DFT results

Compound & Space group & Case & Theory & Remark & Top optical phonon [cm⁻¹] & observed \\
\hline
Ni2La3 & #148 & - & PET-OMat-S (machine-learned potential) & without LO-TO splitting & 127 & - \\
C11b NbSi2 & I4/mmm & - & DFT (PBE) & without LO-TO splitting & 323 & - \\
cubic barium zirconate & - & starting from the Amm2 structure & r2SCAN meta-GGA & without LO-TO splitting & 495 & highest zone-centre phonon = 516 cm⁻¹ (cubic perovskite, single crystal, infrared reflectivity with Kramers-Kronig analysis) \\
BaSb2 & #205 & - & DFT (PBE) & without LO-TO splitting & 199 & - \\
rhombohedral antimony & - & - & PET-OMAD-S (machine-learned potential) & without LO-TO splitting & 135 & highest zone-centre phonon = 155.8 cm⁻¹ (single crystal, 7 K, femtosecond pump-probe reflectivity) \\
B2 ZrRu & #221 & - & DFT-LDA & without LO-TO splitting & 199 & - \\
ordered Cd0.8Zn0.2Se0.8Te0.2 & #160 & - & Stillinger-Weber (force field) & without LO-TO splitting & 305 & - \\
inverse perovskite PbCa3O & - & at a pressure of 3 GPa & DFT (PBE) & without LO-TO splitting & 295 & - \\
Nb2Ti3N5 & #166 & - & PET-OMAD-S (machine-learned potential) & without LO-TO splitting & 626 & - \\
Al4Pd & #68 & - & DFT (PBEsol) & without LO-TO splitting & 354 & - \\
Fe2CoPd & P4/mmm & -3% biaxial strain in the (001) plane & DFT (PBE) & without LO-TO splitting & 237 & - \\
TaTiCSi & #160 & - & SevenNet-l3i5 (machine-learned potential) & without LO-TO splitting & 577 & - \\
RhAl2 & #123 & strained +4.5% in shear between [100] and [001] & DFT (PBE) & without LO-TO splitting & 366 & - \\
rock-salt SrS & Fm-3m & +3% uniaxial strain along [001] & WC & without LO-TO splitting & 200 & unstrained SrS (Fm-3m): zone-centre TO phonon = 185 cm⁻¹ \\
Ge3Br2I4 & P-3m1 & - & optB88-vdW & without LO-TO splitting & 188 & - \\
ordered Ge0.25Si0.75 & #12 & at a pressure of 2 GPa & r2SCAN meta-GGA & without LO-TO splitting & 520 & Ge0.25Si0.75 (diamond-type random alloy, Fd-3m): highest zone-centre phonon = 502 cm⁻¹ (film, 300 K, Raman scattering) \\